{"compound": "Tl2Te", "space_group": "#63", "experiment": "Tl2Te (C2/c): volume 32.68 Å³/atom (293 K, diffraction)", "method": "DFT-PBEsol", "volume [Å³/atom]": 34.5}
{"compound": "Fe2PdPt5", "space_group": "I4/mmm", "method": "DFT (LDA)", "remark": "not the ground state", "volume [Å³/atom]": 13.9}